Simulation summary

1. SnMoO4F2 [Pmmm]: PET-OMAD-S (machine-learned potential) average volume per atom 15.1 Å^3/atom
2. ZrTi2N3 [P-3m1]: PET-OMat-S (machine-learned potential) average volume per atom 10.5 Å^3/atom
3. wurtzite CdSe [P63mc]: optB88-vdW average volume per atom 29.7 Å^3/atom [expt.: volume 28.05 Å³/atom (diffraction)]
4. lithium hexafluoroantimonate [R-3]: r²SCAN average volume per atom 12.7 Å^3/atom
5. Ba2BiSbO6 [P4/mmm]: GGA-PBE average volume per atom 17.0 Å^3/atom [expt.: Ba2BiSbO6 (R-3): volume 15.66 Å³/atom (diffraction)]
6. hexagonal PtPb, ε_biax = +1% in the (10-10) plane: GGA-PBEsol average volume per atom 22.0 Å^3/atom [expt.: unstrained PtPb (P63/mmc): volume 21.49 Å³/atom (diffraction)]
7. Ga2AlBAs4 [Pm]: GFN1-xTB (tight binding) average volume per atom 20.3 Å^3/atom
8. Ta3O2 [Aem2]: MACE-MPA-0 (machine-learned potential) average volume per atom 14.0 Å^3/atom
9. lead zirconate [P4mm], ε_biax = -1.5% in the (001) plane: LDA average volume per atom 13.9 Å^3/atom [expt.: unstrained PbZrO3 (Pbam): volume 14.27 Å³/atom (100 K, diffraction)]
10. β-magnesium chloride, ε_biax = +1.5% in the (0001) plane: PBEsol+D3(BJ) average volume per atom 21.1 Å^3/atom [expt.: unstrained MgCl2 (P-3m1): volume 22.68 Å³/atom (diffraction)]
11. CrTaNb4N6 [P3m1]: MACE-MPA-0 (machine-learned potential) average volume per atom 10.6 Å^3/atom
12. CuInCl4 [P2/m]: LDA average volume per atom 21.2 Å^3/atom
13. InGaAlN3 [P3m1], ε_biax = +1.5% in the (11-20) plane: SCAN average volume per atom 10.3 Å^3/atom
14. ordered Ge0.5Si0.5O2 [P21/c]: rigid-ion Morse (force field) average volume per atom 8.9 Å^3/atom
15. NaTlIn2C2 [P-6m2]: GGA-PBE average volume per atom 20.8 Å^3/atom
16. CoPt5Ge5 [P21/m]: GGA-PBE average volume per atom 16.4 Å^3/atom
17. beta-Ge3N4 [P63/m], -1.2% biaxial strain in the (0001) plane: GGA-PBE average volume per atom 12.6 Å^3/atom
18. ThGa2 [I41/amd], ε_biax = -0.8% in the (001) plane: AM05 average volume per atom 21.3 Å^3/atom [expt.: unstrained ThGa2 (I41/amd): volume 21.95 Å³/atom (diffraction)]
19. IrAl4 [C2/m], pressurized to 10 GPa: CHGNet 0.3.0 (machine-learned potential) average volume per atom 14.1 Å^3/atom
20. GeBiSbTe4 [I-4m2]: PET-OMat-S (machine-learned potential) average volume per atom 33.5 Å^3/atom
21. AuInO2 [R-3m], ε_[11-20] = -1%, uniaxial: GGA-PBEsol average volume per atom 14.6 Å^3/atom
22. ScAl3B2N6 [P3m1], at 8 GPa: SevenNet-l3i5 (machine-learned potential) average volume per atom 9.4 Å^3/atom
23. KBiNb2O6 [Fm-3m]: MACE-MPA-0 (machine-learned potential) average volume per atom 13.6 Å^3/atom
24. Sn2GeN4 [P21/m]: r²SCAN average volume per atom 15.2 Å^3/atom